DFT results

Formula & Space group & Case & Theory & Remark & Result & experiment \\
\hline
InNPSc & P3m1, No. 156 & under biaxial strain of +2.25% in the (0001) plane, other dimensions fixed & GGA-PBE & doubtful & direction-averaged optical dielectric constant 8.996 & - \\
Ba$_{3}$O$_{9}$Ti$_{2}$Zr & Cmm2, No. 35 & - & r²SCAN & - & average electron effective mass 0.70 m₀ & - \\
Ta10Ge3Si3 & Fmm2 & +1% uniaxial strain along [001] & GGA-PBE & - & length of lattice vector a 5.162 Å; lattice parameter b 14.19 Å; c-axis length 14.43 Å; density 13.27 g/cm^3; mean nearest-neighbour distance 2.641 Å; d$_{min}$(Ta–first shell) 2.572 Å & - \\
dyscrasite (Ag$_{3}$Sb) & Pmm2, No. 25 & - & r²SCAN & - & lowest q = 0 optical phonon frequency ν$_{opt}$ (minus sign if imaginary) 47.74 cm^-1 & - \\
CsCl-type BrCs & Pm$\bar{3}$m, No. 221 & at 1 GPa & r²SCAN & - & theoretical band gap 5.4 eV & BrCs (Pm-3m) at ambient pressure: band gap = 7.3 eV \\
Pb2ZrSnO6 & P4/mmm & - & GGA-PBEsol & - & average volume per atom 14 Å3/atom & - \\
Na$_{2}$Se$_{2}$Zn & Ibam, No. 72 & - & LDA & doubtful: it includes the strain energy of another functional's geometry & heat of formation -0.9 eV per atom & - \\
HgLi$_{4}$Na$_{2}$Pb & P4/mmm, No. 123 & under biaxial strain of +1.6% in the (001) plane, other dimensions fixed & GGA-PBEsol & - & mean nearest-neighbour distance 3.018 Å; d$_{min}$(Pb–first shell) 3.007 Å; maximum first-shell Pb–neighbour separation r$_{max}$ 3.571 Å & - \\
Li$_{2}$MgPb & P6$_{3}$/mmc, No. 194 & under biaxial strain of -2.4% in the (10$\bar{1}$0) plane & GGA-PBEsol & - & average volume per atom 21 Å3/atom & unstrained Li2MgPb (Fm-3m): volume = 19.49 Å³/atom (diffraction) \\
BaMo6S8 & R-3 & -1.5% biaxial strain in the (0001) plane & BLYP & - & N(E) within ~0.4 eV of E$_{F}$ 0.491 states/eV per atom & - \\
wurtzite LiF & P63mc & -2% biaxial strain in the (11-20) plane & GGA-PBEsol & - & length of lattice vector a 3.070 Å; c-axis length 4.705 Å; density 2.196 g/cm^3; mean nearest-neighbour distance 1.854 Å; d$_{min}$(Li–first shell) 1.854 Å; maximum first-shell Li–neighbour separation r$_{max}$ 1.869 Å & unstrained LiF (Fm-3m): density = 2.6 g/cm³ (single crystal, 293 K) \\
cuprite (Cu$_{2}$O) & - & - & WC & - & lowest q = 0 optical phonon frequency ν$_{opt}$ (minus sign if imaginary) 53.34 cm^-1 & - \\
Ge$_{2}$Se$_{3}$Sn & Cm, No. 8 & - & r²SCAN & doubtful: it includes the strain energy of another functional's geometry & heat of formation -0.2 eV per atom & - \\
C$_{5}$Si$_{4}$Zr & R3m, No. 160 & - & GFN1-xTB (tight binding) & - & average electron effective mass 2.19 m₀ & - \\
hexagonal BaSe$_{3}$V & - & under biaxial strain of +3% in the (0001) plane, other dimensions fixed & GGA-PBE & - & theoretical band gap 0.0 eV & - \\
HfSe$_{4}$Zr & P2$_{1}$/m, No. 11 & -3% [100] uniaxial strain & GLLB-SC & doubtful & harmonic mean of the directional hole effective masses 0.357 m₀ & - \\
AlGa$_{2}$InSb$_{4}$ & R3m, No. 160 & under biaxial strain of +2% in the (11$\bar{2}$0) plane & GGA-PBE & - & ε$_{zz}$ (z normal to the (11$\bar{2}$0) plane) -1.123 % & - \\
AlO$_{3}$Sc & R32, No. 155 & - & LDA & doubtful & harmonic mean of the directional hole effective masses 1.737 m₀ & - \\
GeSi$_{2}$Sn & P3m1, No. 156 & -1.5% [1$\bar{1}$00] uniaxial strain & PET-OMAD-S (machine-learned potential) & - & energy relative to the unstrained structure 1.419 meV atom⁻¹; uniaxial normal stress (compression negative) -1.296 GPa & - \\
AgTaO3 & Pm-3m & on the lattice of KTaO3 & GGA-PBE & - & mean nearest-neighbour distance 2.176 Å; mean Ag-site bond distance (CN = 12) 2.842 Å & - \\
O$_{3}$PtZn & Cmcm, No. 63 & - & r²SCAN & doubtful & harmonic mean of the directional hole effective masses 1.444 m₀ & - \\
Hf$_{4}$O$_{12}$SnZn$_{3}$ & Im$\bar{3}$, No. 204 & uniaxial [110] strain of +2.4%, laterally clamped & GGA-PBEsol & doubtful & energy relative to the unstrained structure 5.999 meV atom⁻¹ & - \\
GeCl2 & - & sheet & revPBE & - & ionization potential (IP) 7.0 eV & - \\
SeTe$_{3}$W$_{2}$ & P3m1, No. 156 & 7% unlike-species pairs, P3m1 ordering & rev-vdW-DF2 & - & length of lattice vector a 3.476 Å; c-axis length 13.86 Å; density 9.500 g/cm^3; mean nearest-neighbour distance 2.677 Å & - \\